DFT results

Calculations on Hf2S2TeSe (P3m1, no. 156) ((0001) biaxial strain, ε = +1.2%) with PBE+D3(BJ) yield a volume of 24.4 Å³/atom.
With Stillinger-Weber (force field), we obtain for Zn4SSe3 (Cm, no. 8) a volume of 22.1 Å³/atom.
With GFN1-xTB (tight binding), we obtain for WTi3CN3 (P3m1) (+0.5% uniaxial strain along [11-20]) a volume of 9.7 Å³/atom.
With DFT (r2SCAN), we obtain for wurtzite BeSe (P63mc) a volume of 17.3 Å³/atom.
With PET-OMat-S (machine-learned potential), we obtain for VTa2NbS8 (Pmmm, no. 47) ((001) biaxial strain, ε = -2%) a volume of 19.4 Å³/atom.
In the lab, SiO2 (P3221) shows a volume of 13.03 Å³/atom (diffraction). With non-SCC DFTB (tight binding), we obtain for SiO2 (silicon dioxide) (I4/mmm, no. 139) a volume of 16.7 Å³/atom.
With PET-OMat-S+D3(BJ) (machine-learned potential), we obtain for InGaP2 (P3m1, no. 156) (-0.8% uniaxial strain parallel to [0001]) a volume of 22.7 Å³/atom.
With PET-OMAD-S (machine-learned potential), we obtain for HfTi2NbSi8 (Pm, no. 6) a volume of 14.6 Å³/atom.
Experimentally, unstrained Au2Na (Fd-3m) has a volume of 20.16 Å³/atom (diffraction). Calculations on Au2Na (Fd-3m) (+1.5% uniaxial strain along [110]) with PET-OMAD-S (machine-learned potential) yield a volume of 19.8 Å³/atom.
With MACE-MPA-0+D3(BJ) (machine-learned potential), we obtain for Mg2Zn3O5 (Imm2, no. 44) ((010) biaxial strain, ε = +1%) a volume of 12.2 Å³/atom.
Calculations on SrGaAl2Si (P-3m1, no. 164) with PET-MAD-S 1.6 (machine-learned potential) yield a volume of 23.3 Å³/atom.
Calculations on MgHg2Zn2S5 (Imm2, no. 44) with DFT (r2SCAN) yield a volume of 22.5 Å³/atom.
With DFT-LDA, we obtain for K2PbWF12 (Cmmm, no. 65) a volume of 16.0 Å³/atom.
With MACE-MPA-0 (machine-learned potential), we obtain for BaCaRu2O6 (Imm2) a volume of 12.7 Å³/atom.
With SevenNet-l3i5 (machine-learned potential), we obtain for SnZnSeTe (P3m1, no. 156) a volume of 32.2 Å³/atom.
In experiments on Nb (Im-3m), the volume is 18.56 Å³/atom (diffraction). Calculations on body-centered cubic niobium metal with DFT (PBE) yield a volume of 18.1 Å³/atom.
With PBE+U, we obtain for Sr6Co2Rh3O15 (R32) a volume of 13.5 Å³/atom.
Calculations on Lu2TiAlO6 (I4/m, no. 87) with DFT (PBEsol) yield a volume of 10.5 Å³/atom.
With MEAM (force field), we obtain for Mn2FeCo (P4mm, no. 99) ((110) biaxial strain, ε = -1.5%) a volume of 11.6 Å³/atom.
Measurements on unstrained BaTiO3 (Pm-3m) find a volume of 12.87 Å³/atom (diffraction). Calculations on cubic barium titanium oxide (Pm-3m, no. 221) ((001) biaxial strain, ε = -4.5%) with MACE-MPA-0 (machine-learned potential) yield a volume of 12.4 Å³/atom.
With DFT (PBEsol), we obtain for Ta2MnFe (P4/mmm) a volume of 13.8 Å³/atom.
With DFT (PBEsol), we obtain for In2Ga3AlAs6 (Cm, no. 8) (-1% uniaxial strain parallel to [100]) a volume of 24.4 Å³/atom.
Calculations on B2 WMo (Pm-3m, no. 221) with PET-OMat-S (machine-learned potential) yield a volume of 16.0 Å³/atom.
With DFT (PBEsol), we obtain for NbTaSi2 (Pmm2, no. 25) (-1% uniaxial strain parallel to [001]) a volume of 15.6 Å³/atom.